r²SCAN gives TiIrRhAl (space group No. 44) a Debye temperature from elastic constants of 454.3 K.
r²SCAN gives the neutral point defect Vac_Zn (next to 6 Ag, 2 Al and 4 Zn) in Ag3Zn4Al2 (space group No. 12) (36-atom cell) an electronic density of states near the Fermi level (within about 0.4 eV) of 0.292 states/eV per atom.
SevenNet-l3i5 (machine-learned potential) predicts that Cs2GeF2Cl4 (space group No. 139) has a ΔE_f of -1.89 eV per atom.
RS-DDH predicts that the point defect O_F in RhF3 (space group No. 227) (1 in 24) has a theoretical max. energy gap near E_F of 3.514 eV, a theoretical E_LUMO − E_HOMO of 3.514 eV, a total spin magnetic moment of the cell of 1 μ_B and a largest on-site spin moment of 0.573 μ_B.
PBEsol predicts that a (0 1 0)-oriented surface of FeNb2O6 (space group No. 12) (3.7 Å film) has a surface energy of 0.63 J/m2.
optPBE-vdW gives ZrTaSi (space group No. 129) an electronic density of states near the Fermi level (within about 0.4 eV) of 0.453 states/eV per atom.
As measured, Cu2ZnSnS4 (ordered kesterite, I-4) has a bulk modulus of 74 GPa (300 K, high-pressure powder XRD). r²SCAN predicts that Cu2ZnSnS4 (space group I-42m) has a bulk modulus of 77 GPa.
TPSS predicts that Ta2MoSi2C5 (space group P3m1) has an electronic density of states near the Fermi level (within about 0.4 eV) of 0.423 states/eV per atom.